At the r²SCAN+U+rVV10 level, BiCu2O4 [I41/a] shows a volume per atom of 11.5 Å³/atom.
According to r²SCAN+rVV10, InVO2F4 [P2/c] has a volume per atom of 12.7 Å³/atom.
According to r²SCANh, CuCd₂InS₄ [I-42m] has a volume per atom of 23.2 Å³/atom.
At the HSE06+D3 level, GaSbO₃ [Pnma] shows a volume per atom of 12.0 Å³/atom.
At the r²SCAN+rVV10 level, LiBiO₃ [Pnna] shows a volume per atom of 12.0 Å³/atom.
At the r²SCAN+rVV10 level, CdSc₂Te₄ [Fd-3m] shows a volume per atom of 31.6 Å³/atom.
According to DFT (r2SCAN), BiAl₃Te₆ [P-31c] has a volume per atom of 45.5 Å³/atom.
According to r²SCAN+rVV10, Zn₃Al₂Sn₃As₈ [I-43m] has a volume per atom of 24.4 Å³/atom.
According to DFT (r2SCAN), CaGe [Cmcm] has a volume per atom of 24.6 Å³/atom.
At the DFT-PBEsol level, NdNiGe [I4₁md] shows a volume per atom of 19.6 Å³/atom.
According to DFT (r2SCAN), LiC6 [P6/mmm] has a volume per atom of 8.4 Å³/atom.
At the hybrid DFT (HSE06) level, Ca₂MgWO₆ [R3] shows a volume per atom of 11.7 Å³/atom. When Ca2MgWO6 (P21/c) is measured, the volume is 11.60 Å³/atom (293 K, diffraction).
At the DFT (r2SCAN) level, LuTh2SiC [Cmcm] shows a volume per atom of 22.6 Å³/atom.
According to r²SCAN+rVV10, MgGeTeO₆ [P-31c] has a volume per atom of 10.7 Å³/atom.
According to DFT (r2SCAN), Ti₆WO₃ [P6₃/mmc] has a volume per atom of 12.5 Å³/atom.
At the revTPSS level, Ni₂GaSi₃ [Pn-3m] shows a volume per atom of 13.2 Å³/atom.